First-principles data

compound & symmetry & case & functional & result & measured \\
\hline
In2GaAlS6 & P-6m2, #187 & - & DFT (PBEsol) & lowest zone-center optical phonon frequency (negative if imaginary) -120.3 cm⁻¹ & - \\
In2GaSb3 & P-3m1, #164 & - & DFT (PBEsol) & density 7.068 g/cm³; average nearest-neighbor distance 2.932 Å; length of lattice vector a 4.157 Å; cell length c 10.43 Å; ⟨d⟩ from the Ga site to its 6 NNs 2.861 Å & - \\
GaIn4P4As & R3m & - & SevenNet-0 (machine-learned potential) & volume 25.9 Å³/atom & - \\
KNbO3 & P4mm, #99 & uniaxial strain ε = +0.8% along [100] & DFT (PBEsol) & volume 12.8 Å³/atom & unstrained KNbO3 (P4mm): volume = 12.98 Å³/atom (diffraction) \\
rutile WO2 & - & +1.6% equibiaxial strain in (001) & DFT (PBEsol) & volume 11.3 Å³/atom & unstrained WO2 (P21/c): volume = 11.09 Å³/atom (diffraction) \\
Pb4GeSeTe4 & R3m, #160 & - & PBE0 & computed lowest direct band-gap energy E_dir 1.311 eV & - \\
CdSnCl4 & - & isolated sheet & r2SCAN meta-GGA & computed lowest direct band-gap energy E_dir 3.806 eV & - \\
MnFe3B4 & Pm, #6 & +1% equibiaxial strain in (001) & DFT (PBEsol) & first-shell Fe bond distance (max.) 2.185 Å; perpendicular strain ε_⊥ along the (001) normal -1.120 % & - \\